{"compound": "Ca7Mg2Sb2Te6", "space_group": "P-3m1, trigonal", "method": "r²SCAN+rVV10", "heat of formation [eV per atom]": -1.61}
{"compound": "Y2Se3 (yttrium(III) selenide)", "space_group": "Immm, orthorhombic", "method": "r²SCAN+rVV10", "heat of formation [eV per atom]": -2.18}
{"compound": "Y2Mg3Pb3", "space_group": "P6_3/mcm, hexagonal", "method": "r²SCAN", "heat of formation [eV per atom]": -0.40}
{"compound": "Ba3ScRuAsO4", "space_group": "P4/nmm, tetragonal", "method": "GGA-PBEsol", "heat of formation [eV per atom]": -2.44}
{"compound": "Si16O31", "space_group": "P312, trigonal", "method": "r²SCAN+rVV10", "heat of formation [eV per atom]": -2.96}
{"compound": "Cu3Pt2RhTe6", "space_group": "P-31m, trigonal", "method": "r²SCAN+D4", "heat of formation [eV per atom]": -0.14}
{"compound": "Cs2NiO4", "space_group": "Pnma", "method": "r²SCAN", "heat of formation [eV per atom]": -0.97}
{"compound": "La16FeIr7O48", "space_group": "P-1", "method": "r²SCAN", "heat of formation [eV per atom]": -2.49}
{"compound": "Li3Ag4Cd6In7S20", "space_group": "I-4", "method": "r²SCAN+rVV10", "heat of formation [eV per atom]": -0.77}
{"compound": "Cs3Ti8O16", "space_group": "C2/m, monoclinic", "method": "r²SCAN", "heat of formation [eV per atom]": -3.06}
{"compound": "Cs2ThCl4F2", "space_group": "C2/m", "method": "r²SCAN+rVV10", "heat of formation [eV per atom]": -2.99}
{"compound": "CdB2O4", "space_group": "P63", "method": "r²SCAN", "heat of formation [eV per atom]": -2.25}
{"compound": "Ag5AuSc2Sb4S12", "space_group": "P-1, triclinic", "method": "r²SCAN+rVV10", "heat of formation [eV per atom]": -0.58}
{"compound": "alpha-molybdenum ditelluride", "method": "r²SCAN+rVV10", "heat of formation [eV per atom]": -0.30, "lab value": "MoTe2 (P21/m): formation enthalpy = -84 kJ/mol (powder, 298.15 K, quoted from O'Hare and Hope)"}
{"compound": "Lu3TiO6", "space_group": "R-3, rhombohedral", "method": "r²SCAN+U", "heat of formation [eV per atom]": -3.76}
{"compound": "RbYS2", "space_group": "R-3m, rhombohedral", "method": "r²SCAN+rVV10", "heat of formation [eV per atom]": -2.18}